DFT results

GGA-PBE predicts that DySbTe (space group No. 129) (remark: 4f moments left out) has a net magnetic moment μ of 0.00 μB per atom. LDA gives Ti4NbOs2Cu (space group P4/mmm) a cell volume per atom of 14.4 Å3/atom. r²SCAN gives Pt2Li7As3 (space group No. 164) a G-modulus of 25 GPa and an E-modulus of 68 GPa. GGA-PBE predicts that Rh3O5F (space group No. 31) has a net magnetic moment μ of 0.00 μB per atom. HSE06 gives Ba2Si2O5Cl2 (space group No. 155) a calculated smallest valence-to-conduction band separation at the same k-point of 6.43 eV. r²SCAN+U+rVV10 predicts that MnCu2I4 (space group No. 121) has a net magnetic moment μ of 0.00 μB per atom. r²SCAN gives AlVHf (space group No. 166) a cell volume per atom of 17.0 Å3/atom. r²SCAN+rVV10 predicts that AgCs3I4 (space group No. 114) has a cell volume per atom of 44.9 Å3/atom. r²SCAN gives PdCu2O3 (space group No. 40) a maximum on-site magnetic moment of 0.59 Bohr magnetons, a μ_0M_s of 0.00 T and an energy by which FM order is favored over the best competing order of -37 meV per magnetic atom. GGA-PBE gives Be2MgN2 (space group No. 164) a cell volume per atom of 7.7 Å3/atom. Experiment gives it a volume of 7.70 Å³/atom (diffraction). PBE+U linear response, mean field gives RuCrSr2O6 (space group No. 148) (transition: Curie) a Curie temperature TC in the mean-field approximation (linear-response method) of 708 K. r²SCAN gives Cs3Co2Cl7O4 (space group No. 35) (remark: the magnetic order is undecided) a net magnetic moment μ of 0.38 μB per atom. r²SCAN gives Tl3AsO4 (space group P63) a net magnetic moment μ of 0.00 μB per atom. r²SCAN+U gives Ba4CoTaO8 (space group Cmmm) an E_f of -2.89 eV atom⁻¹. HSE06 gives NaBC (space group No. 187) a calculated smallest valence-to-conduction band separation at the same k-point of 1.81 eV. r²SCAN+rVV10 predicts that Li2PtAu (space group Fm-3m) has an E_f of -0.49 eV atom⁻¹. r²SCAN+rVV10 gives Gd2Ba3O5Br2 (space group No. 139) a net magnetic moment μ of 0.00 μB per atom. r²SCAN gives Al2NiTa5 (space group No. 140) a cell volume per atom of 16.3 Å3/atom. r²SCAN predicts that Fe3Mn2CoO8 (space group No. 2) has a net magnetic moment μ of 0.50 μB per atom. r²SCAN gives Rb2PtH6 (space group Fm-3m) a net magnetic moment μ of 0.00 μB per atom. HSE06 gives SiP2O7 (space group No. 176) a calculated smallest valence-to-conduction band separation at the same k-point of 8.19 eV. r²SCAN gives Ta2O5 (space group No. 5) a cell volume per atom of 11.2 Å3/atom. As measured, Ta2O5 (Pmmm) has a volume of 12.73 Å³/atom (diffraction). GGA-PBE gives Tl2HgO2F4 (space group Ccce) a net magnetic moment μ of 0.00 μB per atom. r²SCAN predicts that ZnTeO4 (space group No. 82) has a cell volume per atom of 19.6 Å3/atom. r²SCAN predicts that BeOsV (space group No. 62) has a mass per unit volume of 11.71 g/cm3, an E_compound − E_competing phases of 199 meV atom⁻¹, a cohesive energy per atom of 5.76 eV atom⁻¹ and a density of states at the Fermi level of 0.65 per eV per atom. GGA-PBE predicts that Mn2NaO4 (space group No. 160) has a calculated energy band gap of 0.00 eV. r²SCAN gives Li3SF (space group No. 194) a cell volume per atom of 13.7 Å3/atom. r²SCAN+D4 gives As2NH3I4 (space group No. 1) an E_f of -0.24 eV atom⁻¹. GGA-PBE predicts that InPt2Dy (space group No. 225) has a mass per unit volume of 14.06 g/cm3 and a density of states at the Fermi level of 0.45 per eV per atom. r²SCAN predicts that Co2Mn2O8H3 (space group No. 6) has a net magnetic moment μ of 0.00 μB per atom. r²SCAN+rVV10 gives CaBaCs2Sb2 (space group No. 49) an E_f of -0.99 eV atom⁻¹. GGA-PBE predicts that GdNaCs4Te4 (space group No. 82) has a net magnetic moment μ of 0.70 μB per atom.